Calculated properties

With DFT-r2SCAN, we obtain for Ga2AlAs2P (space group Cm) a volume of 21.9 Å³ per atom.
Calculations on Ga2AlPO7 (space group Cm) with DFT-HSE06 (remark: doubtful: it includes the strain energy of another functional's geometry) yield an energy of mixing from Al3PO7 and Ga3PO7 in the R3m structure of 2.300 meV/atom.
With r2SCAN+D3(BJ), we obtain for Sn3Ti2S10 (space group P-3m1) an energy of formation of -0.97 eV per atom.
With HLE17, we obtain for NbAlMgSrO6 (space group F-43m) a median energy of the optical transitions of 8.439 eV.
Calculations on GaRh2Ba2 (space group R-3m) with r2SCAN+SOC yield an energy of formation of -0.48 eV per atom.
With DFT-HSE06, we obtain for AlGaPAs (space group R3m) (-3% uniaxial strain along [0001], other dimensions held) a computed smallest direct gap of 1.933 eV, an energy relative to the unstrained cell of 10.74 meV/atom and a uniaxial stress, positive in tension of -5.075 GPa.
With vdW-DF2, we obtain for Rb2Mg2H4ClF (space group I4/mmm) a transverse speed of sound in a polycrystal of 2.906 km/s and an elastic Debye temperature of 375.1 K.
Calculations on MgZn2O3 (space group I-4m2) (+2% biaxial strain in the (001) plane, other dimensions held) with DFT-r2SCAN yield an energy relative to the unstrained cell of 8.399 meV/atom and a mean in-plane stress, positive in tension of 5.610 GPa.
With HISS, we obtain for PtAl (space group P4/mmm) a volume of 14.3 Å³ per atom.
Calculations on TaGe (space group Cmcm) with MS-B86bl yield a density of states within about 0.2 eV of the Fermi level of 0.572 states/eV per atom.
Calculations on ZrTiN2 (space group P4/mmm) with DFT-r2SCAN yield a computed band gap of 0.00 eV.
Calculations on BeIn2SnAs2P2 (space group C2) (at 1 GPa) with DFT-HSE06 yield a computed smallest direct gap of 1.339 eV.
Calculations on NiZr2Si (space group P21/m) with DFT-PBEsol yield a density of states within about 0.2 eV of the Fermi level of 0.982 states/eV per atom, a shear modulus (Hill average) of 61.89 GPa, a Young's modulus (Hill average) of 162.9 GPa, a Poisson's ratio (Hill average) of 0.316, a longitudinal speed of sound in a polycrystal of 5.919 km/s and a transverse speed of sound in a polycrystal of 3.071 km/s.
With DFT-PBEsol, we obtain for InAgAu2 (space group C2/m) an energy of formation of -0.14 eV per atom.
Calculations on Ag3Pt (space group Pm-3m) (+1% uniaxial strain along [111]) with DFT-PBEsol yield a volume of 16.2 Å³ per atom.
Calculations on In2BiKI5Cl (space group P1) with DFT-r2SCAN yield a volume of 45.1 Å³ per atom.
With DFT-r2SCAN, we obtain for L10 AuCu (space group P4/mmm) (-1% uniaxial strain along [110]) a mean transverse strain of 0.440 %.
With DFT-PBEsol, we obtain for SrLiSb (space group P63/mmc) a lowest optical phonon at the zone centre (negative if imaginary) of 71.06 cm⁻¹, an onset of strong absorption (10 per μm) of 1.859 eV, a reflectance at 589 nm of 46.82 %, a refractive index at 589 nm of 4.988, an extinction coefficient at 589 nm of 1.290 and a refractive index at 193 nm of 0.866.
With DFT-HSE06, we obtain for AuCuRb2C4 (space group Pmmm) (at 0.5 GPa) a lowest optical phonon at the zone centre (negative if imaginary) of 25.99 cm⁻¹.
With DFT-PBEsol, we obtain for Lu4Ba3O9 (space group R3) (remark: without LO-TO splitting) a top optical phonon of 671 cm⁻¹.
With AFQMC, we obtain for NaKCsH2F (space group I4mm) a cohesive energy of 2.492 eV/atom.
Calculations on In (space group I4/mmm) (-1.5% biaxial strain in the (100) plane) with rev-vdW-DF2 yield a computed band gap of 0.00 eV. In the lab, unstrained In (I4/mmm) shows a band gap of 0 eV (a metal, no gap).
Calculations on CaCuAgSi2 (space group I-4m2) with DFT-r2SCAN yield a volume of 17.6 Å³ per atom.
Calculations on AlPO4 (space group P21) with DFT (LDA) yield a volume of 14.4 Å³ per atom. Measurements on AlPO4 (P3121) find a volume of 12.86 Å³/atom (diffraction).
With rVV10, we obtain for MoSeTe (space group Pm) a lowest optical phonon at the zone centre (negative if imaginary) of 85.74 cm⁻¹.
Calculations on CaSrBa2Te4 (space group P2/m) with DFT-r2SCAN yield an energy of formation of -2.03 eV per atom.
Calculations on GaZnRhIr (space group F-43m) with MN12-L yield a density of states within about 0.2 eV of the Fermi level of 0.232 states/eV per atom and a mean Fermi velocity of 9.693 10⁵ m/s.
With SevenNet-0 (machine-learned potential), we obtain for Cu2SiTe3 (space group Cmc21) a volume of 26.6 Å³ per atom.
Calculations on Sn2SiGe2 (space group R3m) (at 4 GPa) with DFT-PBEsol (remark: without LO-TO splitting) yield a top optical phonon of 377 cm⁻¹.
With DFT-r2SCAN, we obtain for alpha-V2O5 (space group Pmmn) (-1% biaxial strain in the (001) plane) (remark: without LO-TO splitting) a top optical phonon of 1065 cm⁻¹. Experiment gives unstrained V2O5 (Pmmn) a highest zone-centre phonon of 992 cm⁻¹ (Raman spectroscopy).
Calculations on Co2LiIO6 (space group R3) with DFT-PBEsol yield an energy of formation of -0.97 eV per atom.
Calculations on Sr2SSe (space group P4/mmm) with PBEsol on HSE06 bands with spin–orbit coupling yield an electron mobility at 300 K (mean over directions) of 48.16 cm²/(V s), an electron mobility at 300 K (in the basal plane) of 49.65 cm²/(V s), an electron mobility at 300 K (along c) of 45.17 cm²/(V s), an electron mobility at 300 K (in the strained plane, on average) of 47.41 cm²/(V s) and an electron mobility at 300 K (normal to the strained plane) of 49.65 cm²/(V s).